First-principles data

Task: estimate the PBE result for the BaAu(111) surface (space group Cmcm).
Answer: surface energy γ 0.39 J/m^2

Task: estimate the r2SCAN result for Rh2SnGe (space group Pmmn) (no spin).
Answer: mean atomic volume 17.2 A^3/atom

Q: What does HSE06 give for PdSnF8 (space group C2/m)?
A: The calculated min. direct gap is 2.95 eV.

Q: What does r²SCAN+rVV10 give for Au3Zn3Ga4 (space group Im-3m)?
A: The formation energy per atom is -0.16 eV/atom.

Q: What does r2SCAN give for Sr2Al6O11 (space group Pnnm)?
A: The mean atomic volume is 11.8 A^3/atom.
In the lab, Sr2Al6O11 (Pnnm) shows a volume of 11.84 Å³/atom (diffraction).

Q: What does r²SCAN+rVV10 give for the Sc2Pt2Hg(001) surface (space group Pmmn)?
A: The surface energy γ is 0.65 J/m^2.

Q: What does PBEsol give for Ru: the Ru(0001) surface with 3 C and 1 O added, structure a10f35?
A: The energy change from the start is 0.10 eV.

Task: estimate the r2SCAN result for TiO2-II (space group Pbcn).
Answer: mean atomic volume 10.2 A^3/atom
When TiO2 (P42/mnm) is measured, the volume is 10.41 Å³/atom (diffraction).

Q: What does r2SCAN give for the W2CO2(10-10) surface (space group P-6m2) (remark: perhaps lowered by a distortion)?
A: The surface energy γ is 3.00 J/m^2.

Task: estimate the HSE06 result for PaIr3Be (space group Pm-3m).
Answer: calculated E_gap 0.00 eV

Q: What does r2SCAN give for Pt3Zn (space group P2/m)?
A: The mean atomic volume is 14.8 A^3/atom.
Measurements on Pt3Zn (Pm-3m) find a volume of 14.75 Å³/atom (diffraction).

Q: What does r2SCAN give for GaHf11N12 (space group P3m1)?
A: The formation energy per atom is -1.77 eV/atom.

Task: estimate the HSE06 result for Ba5Nb2O10 (space group Cmc2_1).
Answer: calculated min. direct gap 4.22 eV

Q: What does PBEsol give for AlN: AlN with 1 Sc and 2 H added, and 1 Al removed, in charge state +2, structure 7c916d?
A: The energy change from the start is 0.44 eV.

Q: What does r2SCAN give for NaNb2O4 (space group Pmm2)?
A: The net magnetization is 0.05 μ_B/atom.

Task: estimate the PBE result for Cu2As (space group P4/nmm).
Answer: mean atomic volume 14.4 A^3/atom
As measured, it has a volume of 14.21 Å³/atom (diffraction).